First-principles data

r2SCAN, with faces that a learned potential relaxed and DFT didn't predicts that TaS [P-6m2] (face: (0 0 1)) has a formation energy of a 5 nm nanoparticle from MLIP-relaxed slabs (no DFT relaxation) of -0.670 eV per atom.
r2SCAN+U+rVV10 predicts that Cu9O10 [P-1] has a shear modulus of 48 GPa and a Young modulus of 130 GPa.
r2SCAN predicts that In2CaAs2 [R-3m] has an enthalpy of formation of -0.78 eV per atom.
HSE06 predicts that Nd3Si6N11 [P21/c] (remark: 4f levels left out) has a calculated smallest direct gap of 3.67 eV.
the study of doping limits (r2SCAN+rVV10, against HSE06's band edges) gives CdI2-type GeI2 [P-3m1] a p-type doping limit relative to the valence band maximum of 0.26 eV, an E_CBM − E_pin for n-type doping of 1.54 eV and a lower of the n-type and p-type doping limits of 0.26 eV.
r2SCAN predicts that AlBiSr2O6 [Fm-3m] has a volume of 12.5 A^3/atom.
r2SCAN+rVV10 gives YThN2 [R-3m] a mass density of 9.11 g/cm3, an E_hull (compound itself excluded from the hull) of 31 meV per atom, a cohesive energy of the solid of 6.96 eV per atom and an electronic density of states at the Fermi level N(EF) of 0.26 per eV per atom.
r2SCAN+rVV10 gives WO2F2 [R3c] a shear modulus of 19 GPa and a Young modulus of 44 GPa.
r2SCAN gives WHoO4Cl [P4/nmm] a volume of 20.2 A^3/atom.
r2SCAN predicts that CdSiN2 [Pna21] has a shear modulus of 97 GPa and a Young modulus of 248 GPa.
r2SCAN predicts that VAlZn2N4 [I-4] has a volume of 11.2 A^3/atom.
HSE06 with spin-orbit coupling gives InSe [I4/mcm] a calculated bandgap of 0.23 eV. Experimentally, InSe (phase not stated) has a band gap of 1.2 eV (approximate).
the study of adsorption in HSE06 (starting from r2SCAN's structures) predicts that the (001) surface plane of AlW6Ge [Pmma] has a HSE06 adsorption energy of H of -0.64 eV.
r2SCAN gives the (061) surface plane of W2NbB [Cmcm] a workfunction of 4.98 eV.
r2SCAN gives the (001) surface plane of Ni9SiTe2 [P4mm] a surface formation energy of 0.07 J/m^2.
r2SCAN predicts that Cu24Al7Sn [I4/mmm] has a mass density of 7.73 g/cm3, an E_hull (compound itself excluded from the hull) of 20 meV per atom, a cohesive energy of the solid of 3.97 eV per atom and an electronic density of states at the Fermi level N(EF) of 0.28 per eV per atom.
r2SCAN+rVV10 gives the (110) surface of Zn2AsCl [I-42d] a surface formation energy of 0.48 J/m^2.
r2SCAN+U+rVV10 gives Cu4O3 [I41/amd] a volume of 11.8 A^3/atom. In the lab, Cu4O3 (I41/amd) shows a volume of 12.09 Å³/atom (diffraction).
r2SCAN+U predicts that Ti13Ca14H4O38 [Pm] has a mass density of 3.79 g/cm3 and an E_hull (compound itself excluded from the hull) of 28 meV per atom.
r2SCAN predicts that ZnGe(BO3)2 [R-3] has a mass density of 4.86 g/cm3, an E_hull (compound itself excluded from the hull) of 29 meV per atom and a cohesive energy of the solid of 5.64 eV per atom.
r2SCAN predicts that CrSi11O25 [C2] has a calculated bandgap of 2.96 eV.
r2SCAN predicts that the (40-1) surface plane of monoclinic NbAlO4 has a surface formation energy of 0.90 J/m^2.
r2SCAN gives Ni6Sr3As2P4 [Immm] a bulk modulus B0 of 77 GPa.
r2SCAN gives W2VB4 [Immm] a mass density of 11.79 g/cm3, an E_hull (compound itself excluded from the hull) of 33 meV per atom, a cohesive energy of the solid of 6.99 eV per atom and an electronic density of states at the Fermi level N(EF) of 0.30 per eV per atom.